Simulation summary

Task: estimate the DFT (PBEsol) result for MoSiGe (P3₂12, no. 153) (remark: without LO-TO splitting).
Answer: highest-frequency Γ mode without LO–TO splitting 356 cm⁻¹

Q: What does DFT (r2SCAN) give for SrPtGe₃ (I4mm, no. 107) (under 5 GPa) (remark: without LO-TO splitting)?
A: The highest-frequency Γ mode without LO–TO splitting is 249 cm⁻¹.

Q: What does PET-OMAD-S (machine-learned potential) give for HfPdAgIn (F4̄3m, no. 216) (remark: without LO-TO splitting)?
A: The highest-frequency Γ mode without LO–TO splitting is 148 cm⁻¹.

Task: estimate the Stillinger-Weber (force field) result for ordered HgS₀.₈Te₀.₂ (R3m, no. 160) (remark: without LO-TO splitting).
Answer: highest-frequency Γ mode without LO–TO splitting 343 cm⁻¹

Q: What does DFT (r2SCAN) give for CsWBr6 (R-3m) (+4.5% biaxial strain in the (0001) plane, other dimensions held) (remark: without LO-TO splitting)?
A: The highest-frequency Γ mode without LO–TO splitting is 226 cm⁻¹.

Q: What does hybrid DFT (HSE06) give for Pd₄AuSn (C2/m, no. 12) (-0.75% strain applied along the [001] axis) (remark: without LO-TO splitting)?
A: The highest-frequency Γ mode without LO–TO splitting is 198 cm⁻¹.

Q: What does HSE12 give for hexagonal diamond Si (P63/mmc) (-0.5% uniaxial strain along [0001]) (remark: without LO-TO splitting)?
A: The highest-frequency Γ mode without LO–TO splitting is 534 cm⁻¹.
When unstrained Si (4-layer polytype, P63/mmc) is measured, the highest zone-centre phonon is 516 cm⁻¹ (powder, Raman at room temperature).

Task: estimate the DFT (r2SCAN) result for TiNbAl (P6₃/mmc, no. 194) (remark: without LO-TO splitting).
Answer: highest-frequency Γ mode without LO–TO splitting 364 cm⁻¹

Task: estimate the HSEsol result for W₂SiP (P4mm, no. 99) (remark: without LO-TO splitting).
Answer: highest-frequency Γ mode without LO–TO splitting 400 cm⁻¹

Task: estimate the DFT (PBEsol) result for ordered Hf₀.₅Zr₀.₅TaGe (I4mm, no. 107) (-0.5% strain applied along the [110] axis) (remark: without LO-TO splitting).
Answer: highest-frequency Γ mode without LO–TO splitting 246 cm⁻¹

Task: estimate the DFT (PBEsol) result for ordered Mg₀.₂₅Zn₀.₂₅Cd₀.₅Te (Cm, no. 8) (+1.5% biaxial strain parallel to (010)) (remark: without LO-TO splitting).
Answer: highest-frequency Γ mode without LO–TO splitting 252 cm⁻¹

Q: What does DFT (r2SCAN) give for magnesium orthogermanate (Mg₂GeO₄) (Cmc2₁, no. 36) (lattice parameters set to Mg₂SiO₄ values) (remark: without LO-TO splitting)?
A: The highest-frequency Γ mode without LO–TO splitting is 820 cm⁻¹.
Measurements on unstrained Mg2GeO4 (Fd-3m) find a highest zone-centre phonon of 777 cm⁻¹ (powder, Raman).